Calculated properties

| compound | symmetry | system | method | remark | result | measured |
|---|---|---|---|---|---|---|
| rock-salt ScS | Fm-3m | +3.6% uniaxial strain along [110], other dimensions held | HSEsol | without LO-TO splitting | highest optical phonon frequency at Γ 345 cm^-1 | - |
| N4 Sc2 W1 | Fddd | - | PET-MAD-S 1.6+D3(BJ) (machine-learned potential) | without LO-TO splitting | highest optical phonon frequency at Γ 918 cm^-1 | - |
| Cd2 S1 Te3 Zn2 | Pmm2 | - | r2SCAN | - | CBM effective mass 0.11 m_e | - |
| AuAl | P213 | on the lattice of PdAl | rSCAN | - | mean density of states in a window of roughly ±0.2 eV centred on EF 0.174 states/eV per atom | - |
| MgTe | Fm-3m | at 1 GPa | r2SCAN | - | lattice thermal conductivity at 300 K, averaged over x, y and z 6.168 W/(m K); isotropic average of the lattice thermal conductivity tensor at 300 K in the absence of isotopic disorder 6.290 W/(m K) | - |
| Ga2 Li2 S3 Se1 | R3m | - | BEEF-vdW | - | mean density of states in a window of roughly ±0.2 eV centred on EF 0.713 states/eV per atom | - |
| Sr2PtNi3 | R-3m | on the lattice of Sr2PtPd3 | BLYP | - | mean density of states in a window of roughly ±0.2 eV centred on EF 0.906 states/eV per atom | - |
| C1 O1 Zr4 | P2/m | - | MS0 | - | mean density of states in a window of roughly ±0.2 eV centred on EF 0.830 states/eV per atom | - |
| Al1 B4 N5 | R3m | at p = 5 GPa | r2SCAN | - | volume 6.7 Å³ per atom | - |
| Ga2Al3N5 | R3m | - | PET-OMat-S+D3(BJ) (machine-learned potential) | - | E_form -1.16 eV atom⁻¹ | - |
| Ge1 Pb1 Te4 | I422 | under biaxial strain of +1% in the (001) plane | PBEsol | without LO-TO splitting | highest optical phonon frequency at Γ 164 cm^-1 | - |
| Mg2HgZn2O5 | R3m | - | r2SCAN | - | volume 12.8 Å³ per atom | - |
| I6 La1 Na2 Rb1 | R3 | - | WC | - | E_form -1.69 eV atom⁻¹ | - |
| Br1 I1 Li4 O1 | I4mm | - | HSE06 | - | volume 17.1 Å³ per atom | - |
| VPt | P4/mmm | +1% biaxial strain in the (001) plane | r2SCAN | - | lattice parameter along the a axis 2.711 angstrom; c-axis length 3.860 angstrom; D_calc 14.40 g/cm^3; mean nearest-neighbour distance 2.711 angstrom; shortest Pt–X distance (X in the first shell) 2.711 angstrom; largest Pt–ligand distance in the first coordination shell 2.721 angstrom | unstrained VPt (P4/mmm): a = 2.694, c = 3.88 Å (diffraction) |
| Au1 Bi1 O1 Se1 | Cmme | lattice fixed to that of YAuOSe | HSE03 | - | calculated bandgap energy 0.22 eV | - |
| Ca1 In1 Ir1 Ti1 | F-43m | - | WC | doubtful: it includes the strain energy of another functional's geometry | E_form -0.33 eV atom⁻¹ | - |
| γ-GaSe | R3m | +1.6% uniaxial strain along [11-20], other dimensions held | HSE06+D3 | without LO-TO splitting | highest optical phonon frequency at Γ 308 cm^-1 | unstrained GaSe (γ, R3m): highest zone-centre phonon = 307.4 cm⁻¹ (single crystal, 298 K, A1 mode, Raman scattering) |
| Ba3Sr4O7 | Immm | -2.4% uniaxial strain along [001] | optB88-vdW | - | strain energy 4.410 meV/atom; tension-positive uniaxial stress -3.030 GPa | - |
| As1 B4 P2 Sb1 | Pmm2 | at p = 20 GPa | HSE06 | - | calculated bandgap energy 1.21 eV | - |
| Al4 Ta1 Zr1 | F-43m | - | HISS | - | mean density of states in a window of roughly ±0.2 eV centred on EF 0.394 states/eV per atom | - |
| lithium nitride | Pm-3m | under uniaxial strain of -1.5% in the [001] direction | HSE06 | - | calculated bandgap energy 1.68 eV | unstrained Li3N (P6/mmm): band gap = 2.2 eV (300 K) |
| Cd1 Se4 Sn1 Zn1 | I-4 | - | PBEsol | - | E_form -0.48 eV atom⁻¹ | - |
| Nb1 W1 | Fd-3m | under uniaxial strain of -3% in the [001] direction | r2SCAN | - | mean density of states in a window of roughly ±0.2 eV centred on EF 0.622 states/eV per atom; mean carrier speed at the Fermi energy 7.522 10⁵ m/s; strain energy 14.98 meV/atom; tension-positive uniaxial stress -9.667 GPa | - |
| tricopper silicide | P63/mmc | - | r2SCAN+SOC | - | mean density of states in a window of roughly ±0.2 eV centred on EF 0.256 states/eV per atom | - |
| MoIr2 | Cmcm | - | MACE-MPA-0 (machine-learned potential) | without LO-TO splitting | highest optical phonon frequency at Γ 201 cm^-1 | - |
| cadmium hafnate | R-3 | - | PBEsol | - | volume 13.0 Å³ per atom | - |
| Be1 Cd3 Mg2 Te6 | P3m1 | - | r2SCAN+SOC | - | volume 32.7 Å³ per atom | - |
| CsCl-type MnPd | - | under biaxial strain of -2% in the (110) plane | r2SCAN | not the ground state | net spin moment 2.27 μB/atom | - |
| As1 Ta3 | Pm-3n | - | PBEsol | doubtful | lowest zone-center optical phonon frequency (negative if imaginary) 92.91 cm^-1 | - |
| Al1 In2 Y1 | P4/mmm | - | PBEsol | doubtful | mean density of states in a window of roughly ±0.2 eV centred on EF 0.456 states/eV per atom; mean carrier speed at the Fermi energy 6.250 10⁵ m/s | - |
| Br1 I2 | C2 | - | rVV10 | - | lattice parameter along the a axis 6.898 angstrom; cell parameter along the b axis 5.376 angstrom; c-axis length 13.04 angstrom; D_calc 4.685 g/cm^3; mean nearest-neighbour distance 2.817 angstrom; mean Br–neighbor distance (2 nearest neighbors) 2.795 angstrom | - |